Task: estimate the r²SCAN result for SnSi$_{2}$ (I$\bar{4}$m2).
Answer: lowest zone-center optical phonon frequency (negative if imaginary) 69.47 1/cm

Q: What does PET-OMat-S (machine-learned potential) give for Sr$_{2}$MnTeO$_{6}$ (C2/m)?
A: The average volume per atom is 14 Å3/atom.

Task: estimate the SevenNet-0 (machine-learned potential) result for antiperovskite Ca$_{3}$GeN.
Answer: shear modulus (VRH average) 38.27 GPa, E$_{Hill}$ 93.09 GPa, elastic modulus C$_{11}$ 107.8 GPa, elastic modulus C$_{12}$ 28.12 GPa, elastic modulus C$_{44}$ 37.27 GPa and Hill-averaged Poisson ratio 0.216

Q: What does PET-OMat-S (machine-learned potential) give for thiospinel CuV$_{2}$S$_{4}$ (under 1.5 GPa)?
A: The average volume per atom is 17 Å3/atom.

Measurements on LaB6 (Pm-3m) find a Poisson's ratio of 0.2 and a Debye temperature of 404 K (298 K, from elastic constants, derived from measured elastic constants).
Q: What does AM05 give for LaB$_{6}$ (Pm$\bar{3}$m)?
A: The Hill-averaged Poisson ratio is 0.202, the longitudinal sound velocity v$_{l}$ (polycrystalline) is 8.636 km s⁻¹, the transverse sound velocity v$_{t}$ of the polycrystalline aggregate is 5.275 km s⁻¹ and the θ$_{D}$^el is 803.3 K.

Task: estimate the TPSS result for VPt$_{2}$Si$_{3}$ (Pmc2$_{1}$) ((001) plane strained biaxially by +2.4%).
Answer: density of states within about 0.4 eV of the Fermi energy 0.385 states/eV per atom

Q: What does MACE-MPA-0 (machine-learned potential) give for Ti$_{2}$HfO$_{5}$ (Cm)?
A: The bulk elastic modulus is 105 GPa.

Task: estimate the PBE result for In$_{2}$ScTiO$_{6}$ (I4/m) (keeping the La$_{2}$ScTiO$_{6}$ lattice).
Answer: DOS(E$_{F}$) 0.261 states/eV per atom

Q: What does rSCAN give for TiCr$_{2}$Si$_{6}$ (C222)?
A: The density of states within about 0.2 eV of the Fermi energy is 0.525 states/eV per atom.

Q: What does PBE give for InAl3N4 (Pm) (+1.5% biaxial strain in the (001) plane)?
A: The electron effective mass m* is 0.23 m_0.

Task: estimate the revPBE+SOC result for a 2D sheet of MoS$_{2}$.
Answer: valence band maximum below the vacuum level 5.8 eV

Task: estimate the PET-MAD-S 1.6 (machine-learned potential) result for ordered AuCl$_{0.5}$I$_{0.5}$ (P3m1).
Answer: average volume per atom 30 Å3/atom

Task: estimate the r2SCAN+D3(BJ) result for CaMg$_{14}$Nb (P$\bar{6}$m2) ((0001) plane strained biaxially by +0.8%).
Answer: density of states within about 0.4 eV of the Fermi energy 0.560 states/eV per atom, elastic strain energy 0.944 meV/atom and avg. in-plane stress (+ = tension) 0.804 GPa

Q: What does r2SCAN+rVV10 give for InS (P-6m2)?
A: The lowest zone-center optical phonon frequency (negative if imaginary) is 21.61 1/cm.

Task: estimate the r²SCAN result for PbSi$_{5}$N$_{8}$ (R$\bar{3}$m).
Answer: formation energy -0.5 eV/atom

Q: What does PBE give for Zn$_{3}$CTe (Pmmm) (under 16 GPa)?
A: The density of states within about 0.2 eV of the Fermi energy is 0.198 states/eV per atom.

Task: estimate the PBE+U result for spiroffite (Mn$_{2}$Te$_{3}$O$_{8}$).
Answer: total magnetic moment per atom 0.0 Bohr magnetons per atom

Q: What does SevenNet-0 (machine-learned potential) give for BaSrPb2O6 (P4/mmm) (remark: without LO-TO splitting)?
A: The highest-frequency Γ mode without LO–TO splitting is 587 1/cm.

Q: What does r²SCAN give for Ti$_{2}$TaNbSi$_{8}$ (Pm)?
A: The calculated electronic band gap is 0.0 eV.

When GaAlO3 (alloy, R-3c) is measured, the band gap is 6.45 eV (film, XPS energy-loss onset).
Task: estimate the GW (G0W0 from PBE) result for GaAlO3 (R32) (at 7.5 GPa).
Answer: calculated E$_{g}$^dir 6.495 eV

Task: estimate the SevenNet-0 (machine-learned potential) result for Mg$_{3}$CdZn$_{4}$O$_{8}$ (Pm).
Answer: formation energy -1.9 eV/atom

As measured, Mg0.25Zn0.75O (alloy, P63mc) has a band gap of 3.83 eV (film, optical absorption).
Q: What does PBEsol0 give for ordered Mg$_{0.25}$Zn$_{0.75}$O (P3m1)?
A: The calculated electronic band gap is 3.5 eV.

As measured, WO2 (monoclinic, P21/c) has a density of 10.82 g/cm³ (X-ray density).
Task: estimate the PBE result for rutile WO2 (P42/mnm).
Answer: mass per unit volume 10.63 g cm⁻³, average nearest-neighbor distance ⟨d$_{NN}$⟩ 1.981 Å, cell parameter a 4.996 Å, lattice parameter c 2.701 Å and ⟨d⟩ from the W site to its 6 NNs 2.032 Å

Task: estimate the SevenNet-0 (machine-learned potential) result for In$_{2}$AlSb$_{2}$As (P3m1).
Answer: shear modulus (VRH average) 13.69 GPa, E$_{Hill}$ 37.09 GPa, elastic modulus C$_{11}$ 61.20 GPa, elastic modulus C$_{12}$ 33.43 GPa, elastic modulus C$_{13}$ 32.23 GPa and elastic modulus C$_{33}$ 63.70 GPa